Simulation summary

SCAN gives cubic boron arsenide (F-43m) (under biaxial strain of +0.5% in the (001) plane) an average volume per atom of 13.7 Å3/atom. In the lab, unstrained BAs (F-43m) shows a volume of 13.63 Å³/atom (diffraction). TPSS gives rock-salt hafnium monocarbide an average volume per atom of 12.5 Å3/atom. r2SCAN+D3(BJ) predicts that magnesium silicon arsenide (P3m1) has an average volume per atom of 23.7 Å3/atom. PBE predicts that Ni₃SnPbS₂ (R-3m) (under biaxial strain of +2% in the (0001) plane) has an average volume per atom of 18.0 Å3/atom. MACE-MPA-0 (machine-learned potential) predicts that Cd₃MgZn₂O₆ (P31m) (+1% uniaxial strain parallel to [11-20]) has an average volume per atom of 14.6 Å3/atom. GFN1-xTB (tight binding) gives ordered NiGe₀.₂₅Si₀.₇₅ (Pm) (under biaxial strain of -1.5% in the (001) plane) (remark: doubtful: it relaxed to a cell whose proportions differ from the given one's by over 8%) an average volume per atom of 13.7 Å3/atom. MACE-MPA-0 (machine-learned potential) gives InAlO3 (R3m) an average volume per atom of 11.2 Å3/atom. PET-MAD-S 1.6 (machine-learned potential) gives ScInO3 (P63/mmc) an average volume per atom of 13.0 Å3/atom.